compound & space group & case & experimental value & method & remark & result \\
\hline
LiNbO3-type O3TiZn & No. 161 & substitutional Al impurity at the Zn site, 25% Al doping & - & PBEsol & - & net spin moment of the cell 1 μB; largest spin moment on one atom 0.294 μB \\
cubic K3Sb & - & (110) facet, 11.6 Å slab & - & LDA & - & surface energy 0.30 J/m2 \\
Bi3SbSe3Te3 & - & substitutional Ti impurity at the Bi site (site 1 of 3) in a sheet, 1 of 6 replaced & - & PBEsol & doubtful: the moment doesn't fit the electron count, so bands are partly filled on this k-mesh & net spin moment of the cell 0.778 μB; largest spin moment on one atom 0.373 μB \\
B1 HfN & - & (110) facet, 8.0 Å slab & - & PET-MAD-S 1.6 (machine-learned potential) & - & surface energy 2.85 J/m2 \\
omega-phase Ti & - & - & - & PBEsol & - & density of states within about 0.2 eV of the Fermi level 0.960 states/eV per atom; mean Fermi velocity 2.349 10⁵ m/s \\
MoSi2 & No. 69 & substitutional Nb impurity at the Mo site, +0.75% biaxial strain in the (110) plane, 1/9 doping & - & PBE & - & lattice constant a 4.552 Å; lattice constant b 4.582 Å; lattice constant c 7.928 Å; mean distance from the doped site to its 10 nearest neighbours 2.650 Å; change in volume per atom 0.354 % \\
CsI6RbSn & No. 216 & neutral Cs antisite on the Rb site, 36-site supercell & - & HSEsol & - & theoretical widest gap near the Fermi level 2.050 eV; theoretical gap between filled and empty levels 0.588 eV \\
CuTaZr & No. 107 & (100) facet, 8.6 Å slab & - & r²SCAN+SOC & doubtful: it includes the strain energy of another functional's geometry & surface energy 2.21 J/m2 \\
ZrTiO4 & P2/c & - & - & PBEsol & - & volume 12.8 Å³/atom \\
AuCu2Sn3 & C2/m & (110) surface, 4.1 Å film & - & LDA & - & density of states within about 0.2 eV of the Fermi level 0.476 states/eV per atom \\
B2 RuAl & Pm-3m & - & - & LDA & - & density of states within about 0.4 eV of the Fermi level 0.726 states/eV per atom \\
ordered Ge0.5Si0.5O2 & No. 4 & (001) facet, 7.0 Å slab & - & SevenNet-0 (machine-learned potential) & - & surface energy 1.44 J/m2 \\
ordered Sc0.6Al0.4N & No. 12 & (100) facet, 13.9 Å slab & - & PET-MAD-S 1.6 (machine-learned potential) & - & surface energy 2.13 J/m2 \\
Ti2Zr & No. 187 & - & - & r2SCAN & - & lattice constant a 4.733 Å; lattice constant c 2.929 Å; density 5.463 g/cm³; mean distance to the nearest neighbour 2.798 Å; shortest distance between two atoms 2.733 Å \\
HfTiB2 & Pmn21 & (100) surface, 4.7 Å film & - & PBEsol & - & work function 3.73 eV \\
As2FeAlO6 & R3m & neutral As-on-Fe antisite, 40-atom cell & - & LDA & doubtful & theoretical widest gap near the Fermi level 0.319 eV \\
AsBaFe2P & No. 107 & (100) facet, 7.7 Å slab & - & PBEsol & doubtful & surface energy 1.58 J/m2 \\
ordered Ge0.25Si0.75 & No. 160 & (11-20) facet, d_slab = 7.8 Å, hydrogen termination & - & AM05 & - & electron affinity 3.42 eV \\
NiAs-type ScTe & P63/mmc & (10-10) surface, 7.0 Å film & - & PBEsol & - & density of states within about 0.2 eV of the Fermi level 0.682 states/eV per atom \\
spinel Cl4Li2Zn & - & - & volume = 19.77 Å³/atom (diffraction) & PBEsol & - & volume 19.2 Å³/atom \\
Bi3SbTe6 & - & substitutional Sn impurity at the Bi site (site 2 of 3) in a sheet, 1 of 6 replaced & - & r2SCAN & - & substitution energy 0.39 eV \\
ClINi & No. 160 & - & - & MACE-MPA-0+D3(BJ) (machine-learned potential) & - & volume 24.4 Å³/atom \\
Se4SnTi & No. 11 & free-standing 2D crystal, 2-layer-thick film & - & r²SCAN+rVV10 & - & theoretical smallest direct gap 0.494 eV \\
InB2Sb3 & Imm2 & - & - & PET-OMAD-S (machine-learned potential) & - & formation energy 0.35 eV/atom \\